Al₅Ga₃P₄As₄ (P1, no. 1) was studied in GFN1-xTB (tight binding), where its volume per atom equals 17.7 Å^3/atom.

Within LAK, PbB₂ZrO₆ (R-3, no. 148) is found to have a volume per atom of 12.6 Å^3/atom.

ZrRuAs (P-62m, no. 189) was studied in PET-OMat-S (machine-learned potential), where its volume per atom equals 16.7 Å^3/atom.

Within GFN1-xTB (tight binding), GeC (P6₃/mmc, no. 194) (-2.4% uniaxial strain along [0001]) (remark: doubtful: it relaxed to a cell whose proportions differ from the given one's by over 8%) is found to have a volume per atom of 18.7 Å^3/atom.

Lu₂SnO (P4/nmm, no. 129) (+3% uniaxial strain along [110]) was studied in r2SCAN meta-GGA, where its volume per atom equals 21.1 Å^3/atom.

C8H20AsLiO4 (C2/c) (at 9 GPa) was studied in rVV10, where its volume per atom equals 6.6 Å^3/atom.

Mg₂PN₃ (Cmc2₁, no. 36) (+2.4% uniaxial strain along [010]) was studied in HSE06 hybrid DFT, where its volume per atom equals 10.8 Å^3/atom. In experiments on unstrained Mg2PN3 (Cmc21), the volume is 10.87 Å³/atom (diffraction).

Within MACE-MPA-0 (machine-learned potential), α-ThSi2-type LaSi₂ is found to have a volume per atom of 21.4 Å^3/atom.

Within DFT (PBEsol), Zr5Ta (P-62m) is found to have a volume per atom of 21.6 Å^3/atom.

Within DFT (PBEsol), MoPd₂ (I4/mmm, no. 139) is found to have a volume per atom of 14.6 Å^3/atom.

Within PET-OMat-S (machine-learned potential), kesterite Cu₂ZnSnSe₄ (I-4, no. 82) is found to have a volume per atom of 23.9 Å^3/atom. When Cu2ZnSnSe4 (I-42m) is measured, the volume is 22.93 Å³/atom (diffraction).

Within SevenNet-0 (machine-learned potential), Ba₂Zn₂Sn (C2/c, no. 15) is found to have a volume per atom of 31.7 Å^3/atom.

WMoRuNi (Pmm2, no. 25) (-1.6% uniaxial strain along [010]) was studied in AM05, where its volume per atom equals 13.6 Å^3/atom.

cubic antiperovskite Ca3GeO (Pm-3m) (at 4 GPa) was studied in r2SCAN meta-GGA, where its volume per atom equals 19.8 Å^3/atom. Experimentally, Ca3GeO (Pm-3m) at ambient pressure has a volume of 21.14 Å³/atom (diffraction).

Within DFT (PBEsol), ScHfNO₂ (I2₁2₁2₁, no. 24) (+1% biaxial strain in the (001) plane) is found to have a volume per atom of 12.2 Å^3/atom.

La₃AuN₃ (P4/mmm, no. 123) (+2.25% uniaxial strain along [100]) was studied in DFT (PBEsol), where its volume per atom equals 18.1 Å^3/atom.

chalcopyrite AgAlS₂ (-2% biaxial strain in the (100) plane) was studied in PBEsol+D3, where its volume per atom equals 20.2 Å^3/atom. As measured, unstrained AgAlS2 (I-42d) has a volume of 20.80 Å³/atom (diffraction).

Within r2SCAN meta-GGA, Ag8In2SnPbSb4 (Cmmm) is found to have a volume per atom of 23.3 Å^3/atom.

Within MACE-MPA-0 (machine-learned potential), Rh₄NiAgZn₆ (I4/mmm, no. 139) is found to have a volume per atom of 13.9 Å^3/atom.

Within r2SCAN meta-GGA, Ba₂Au₃ (R-3m, no. 166) is found to have a volume per atom of 32.0 Å^3/atom.

Within DFT (PBEsol), Na3AsSe3 (R3c) is found to have a volume per atom of 24.4 Å^3/atom.

Ta₂Nb₂CrN₅ (P-6m2, no. 187) was studied in DFT (PBEsol), where its volume per atom equals 10.2 Å^3/atom.

Within EAM (force field), Ni₇Ag₄ (C2/m, no. 12) is found to have a volume per atom of 13.7 Å^3/atom.

PdAgZnAl (F-43m, no. 216) was studied in r2SCAN meta-GGA, where its volume per atom equals 14.8 Å^3/atom.